Simulation summary

vdW-DF2 predicts that cubic O$_{6}$Os$_{2}$Rb (space group Fd-3m, #227) has a longitudinal sound velocity of 5.69 km/s, a transverse acoustic velocity of 3.31 km/s and a Debye temperature of 438 K. Experiment gives it a Debye temperature of 230 K (beta-pyrochlore, powder, 1 K, calorimetric, specific heat).
revPBE predicts that hexagonal Sc3In (space group P63/mmc) has a longitudinal sound velocity of 5.04 km/s, a transverse acoustic velocity of 2.95 km/s and a Debye temperature of 337 K. Measurements on it find a Debye temperature of 343 K (from elastic constants, sound velocity).
r²SCAN+D3 predicts that Y3Fe5O12 (space group Ia-3d) has a longitudinal sound velocity of 7.17 km/s, a transverse acoustic velocity of 3.81 km/s and a Debye temperature of 558 K. As measured, Y3Fe5O12 (Ia-3d) has a longitudinal speed of sound of 7.29 km/s (garnet), a transverse speed of sound of 3.886 km/s (garnet, cubic, 293 K, Hill average of single-crystal constants, ultrasonic pulse) and a Debye temperature of 600 K.
optB88-vdW predicts that B2 ClCs has a longitudinal sound velocity of 2.99 km/s, a transverse acoustic velocity of 1.72 km/s and a Debye temperature of 174 K. In experiments on ClCs (Pm-3m), the longitudinal speed of sound is 2.839 km/s (ClCs structure, polycrystal, derived from elastic constants and density, VRH average), the transverse speed of sound is 1.576 km/s (ClCs type, 293 K, Hill average from single-crystal constants, ultrasonic pulse) and the Debye temperature is 166 K.